- tetragonal SrRuO3 (I4/mcm), biaxially strained by +2.25% in the (001) plane, cell otherwise fixed: PW91 density of states within about 0.2 eV of the Fermi energy 0.516 states/eV per atom, DOS spin polarization near EF -26.52 %, largest on-site spin moment 1.122 μB [measured: unstrained SrRuO3 (Pnma): ordered moment = 1.4 μB (for Ru, neutron powder diffraction)]
- trigonal InGa7Se8 (P3m1): r2SCAN+D3(BJ) volume 25.1 Å3/atom
- trigonal PbSi5Ge6 (P3m1): DFT-r2SCAN (remark: doubtful: it includes the strain energy of another functional's geometry) E_form 0.12 eV/atom
- B2 CaHg: DFT-r2SCAN (remark: doubtful: it includes the strain energy of another functional's geometry) E_form -0.59 eV/atom [measured: formation enthalpy = -114 kJ/mol (298 K, Knudsen effusion mass spectrometry)]
- orthorhombic BaSrZr2O6 (Amm2): optB86b-vdW CBM effective mass 0.53 m0
- wurtzite CdSe (P63mc), biaxially strained by +1.6% in the (0001) plane, cell otherwise fixed: DFT-PBEsol average nearest-neighbor distance ⟨dNN⟩ 2.665 angstrom, min. Se–1NN distance 2.665 angstrom, first-shell Se bond distance (max.) 2.666 angstrom
- Zr2Ni2GeSi3 (Pm): DFT-PBE density of states within about 0.2 eV of the Fermi energy 0.571 states/eV per atom
- tetragonal AgCo2Ni (P4mm): PET-OMat-S (machine-learned potential) volume 12.6 Å3/atom
- IrCoAgAl (F-43m): DFT-r2SCAN (remark: doubtful: it includes the strain energy of another functional's geometry) E_form -0.01 eV/atom
- monoclinic BaSn3O4 (Cm), at p = 2 GPa: r2SCAN+rVV10 volume 17.3 Å3/atom
- tetragonal ZnIn2Te4 (I-4): HSE06@PBE calculated Eg^dir 1.575 eV [measured: smallest direct gap = 1.87 eV (reflectivity)]
- orthorhombic NbTi3Si8 (Pmm2), +1% [100] uniaxial strain: DFT-PBEsol a-axis length 3.555 angstrom, b 3.560 angstrom, c-axis length 13.41 angstrom, density ρ 4.514 g/cm^3, average nearest-neighbor distance ⟨dNN⟩ 2.501 angstrom, min. Si–1NN distance 2.398 angstrom
- rhombohedral MgNiFe4O8 (R3m), under biaxial strain of -0.8% in the (0001) plane: MACE-MPA-0 (machine-learned potential) (remark: not the ground state) volume 11.1 Å3/atom
- orthorhombic WMoN2 (Pmma), +3% strain along [010], no Poisson relaxation: DFT (LDA) density of states within about 0.2 eV of the Fermi energy 0.434 states/eV per atom
- rhombohedral Ta2MoCo9 (R3m): MACE-MPA-0 (machine-learned potential) frequency of the lowest Γ-point optical mode (negative values denote imaginary frequencies) 85.10 cm-1
- AlTa5C6 (P-3m1): DFT-PBEsol density of states within about 0.4 eV of the Fermi energy 0.277 states/eV per atom
- monoclinic InGa2AlO6 (Cm), under biaxial strain of +0.5% in the (001) plane: MACE-MPA-0 (machine-learned potential) total energy per atom referenced to zero strain 0.513 meV/atom, average in-plane normal stress (+ tensile, − compressive) 1.423 GPa
- Mg2Cd3O5 (R3m): DFT-PBE density ρ 5.135 g/cm^3, average nearest-neighbor distance ⟨dNN⟩ 2.096 angstrom, a-axis length 3.459 angstrom, c-axis length 43.60 angstrom, mean Cd-site bond distance (CN = 4) 2.203 angstrom
- Sc2InGaN4 (Pmm2): DFT-PBE first-shell Ga bond distance (max.) 2.277 angstrom
- CaCu5-type GdCo5: DFT-PBE total magnetic moment per atom 2.34 μ_B/atom [measured: saturation moment per atom = 0.2667 μB (low-temperature magnetization)]
- MgSiN2 (R3m): DFT-PBEsol (remark: doubtful) hole conductivity effective mass (directional harmonic mean) 0.859 m0
- monoclinic Pt8Ge3Si5 (Pm): PET-OMAD-S (machine-learned potential) B0 176 GPa
- orthorhombic Ga4PAsSb2 (Ama2): DFT-r2SCAN calculated Eg^dir 0.389 eV
- B2 TaRu (Pm-3m): DFT-PBEsol density of states within about 0.2 eV of the Fermi energy 1.523 states/eV per atom, mean Fermi speed 3.081 10⁵ m/s